Calculated properties

1. Mg4SeTe3 (space group R3m), Bi substituting for Se, 1 in 4: MACE-MPA-0 (machine-learned potential) substitution energy 2.5 eV
2. Ca2MnI6, bromine dopant on an iodine site in a sheet, 1 of 24 replaced: PBEsol total magnetic moment per cell 20 Bohr magnetons, largest atomic spin magnetic moment 4.505 Bohr magnetons
3. GdBiO4 (space group No. 15), tin dopant on a bismuth site, 1 of 4 replaced: PET-OMat-S (machine-learned potential) substitution energy -1.1 eV
4. Hf6GaBi2 (space group No. 189), neutral oxygen interstitial, 27-atom supercell, referenced to the pure elements: MACE-MPA-0 (machine-learned potential) defect formation enthalpy ΔHf -4.6 eV
5. RbLiZnO2 (space group No. 119), sodium dopant on a lithium site, 1 of 5 replaced: HSE06 (remark: doubtful: it includes the strain energy of another functional's geometry) substitution energy 1.7 eV
6. 2H β-CuCNS, niobium dopant on a copper site, 1 of 8 replaced: MS-B86bl computed largest gap near EF 0.938 eV, computed energy of the lowest unoccupied state relative to the highest occupied state 0.722 eV; vs experiment: undoped CuCNS (P63mc): band gap 3.6 eV
7. Fe4B3 (space group No. 15): LDA (remark: doubtful: it includes the strain energy of another functional's geometry) E_form -0.4 eV per atom
8. θ-Al2Cu (space group I4/mcm), neutral Al-on-Cu antisite, 24-atom cell: AM05 DOS near EF (about ±0.4 eV) 0.310 states/eV per atom
9. KSbSSe (space group No. 8): r2SCAN0 computed E_gap 2.3 eV
10. ordered In0.75Al0.25N (space group No. 166), (11-20) slab, film thickness 4.8 Å: r2SCAN γ_surf 2.0 J/m²
11. Zr2TiZn3, film, in (101) orientation,, ≈12-Å-thick layer, film plane {310} in the underlying cubic frame: r2SCAN E_vac − EF 3.9 eV
12. Gd3InO6 (space group No. 36), neutral antisite indium on the gadolinium sublattice (site 1 of 2), 40-atom host supercell: r2SCAN total magnetic moment per cell 77 Bohr magnetons, largest atomic spin magnetic moment 6.752 Bohr magnetons
13. TiIr2 (space group No. 65), (100) slab, film thickness 7.7 Å: PET-OMAD-S (machine-learned potential) γ_surf 3.0 J/m²
14. Ca3CrN3 (space group No. 63), (001) slab, film thickness 7.5 Å: PBEsol γ_surf 0.9 J/m²
15. MgYRh (space group P-62m), (10-10) surface, 18.8 Å film: r2SCAN mean distance to the closest neighbouring atom 2.762 Å, height difference between the highest and lowest nuclei in the film 17.51 Å, minimum atomic pair distance r_min 2.624 Å
16. Cr3Se4 (space group No. 2): PBEsol DOS near EF (about ±0.4 eV) 0.499 states/eV per atom, largest atomic spin magnetic moment 2.683 Bohr magnetons; vs experiment: Cr3Se4 (C2/m): ordered moment 3 μB (for Cr, 4.2 K, Cr II site)